Computed values

Within PBE, rhombohedral Sb (R-3m, #166) (-2% (0001) biaxial strain) is found to have a volume of 32.0 Å³ per atom. In experiments on unstrained Sb (R-3m), the volume is 29.96 Å³/atom (4 K, diffraction).
Within GW (G0W0@PBE), TiGeO4 (Cmmm, #65) (+1.6% (001) biaxial strain) is found to have a calculated band gap of 2.78 eV.
SrCd2As2 (P-3m1) was studied in PBE (remark: doubtful: the gap is so narrow that the bands may be crossed or inverted), where its calculated smallest direct gap equals 0.140 eV.
ZrHfO4 (P-4m2, #115) (+1% (001) biaxial strain) was studied in PET-OMat-S (machine-learned potential), where its lowest optical phonon at the zone centre (negative if imaginary) equals 50.16 cm⁻¹.
Within PBEsol, Zr4CP4 (I4/mmm) is found to have a volume of 23.6 Å³ per atom.
Within SevenNet-0 (machine-learned potential), Zr3InN4 (Pm-3m, #221) is found to have a volume of 12.4 Å³ per atom.
Within PBEsol, NbFeSb (F-43m) is found to have an electron effective mass of 0.30 electron masses.
Within r2SCAN, CSi5 (P-6m2, #187) (+1% (0001) biaxial strain) is found to have a strain normal to the (0001) plane of -0.299 %.